compound, space group, case, method, result, observed
copper silver iodide (CuAg₃I₄), P4̄3m, -, PBEsol, double refraction (n_e − n_o) 0.000, -
L12 ScGa₃, Pm3̄m, -, PBEsol, DOS within ~0.2 eV of E_F 0.432 states/eV per atom; isotropically averaged Drude plasma energy 6.997 eV; directionally averaged resistivity–mean free path product 8.808 10⁻¹⁶ Ω m², -
2H-SiC, P63mc, at 3 GPa, GFN1-xTB (tight binding), calculated VBM–CBM gap 2.7 eV, "SiC (2H, P63mc) at ambient pressure: band gap 3.2 eV"
hcp rhenium, P6₃/mmc, "biaxially strained by +3% in the (101̄0) plane, cell otherwise fixed", LDA+SOC, calculated VBM–CBM gap 0.0 eV, "unstrained Re (P63/mmc): band gap 0 eV (a metal, no gap)"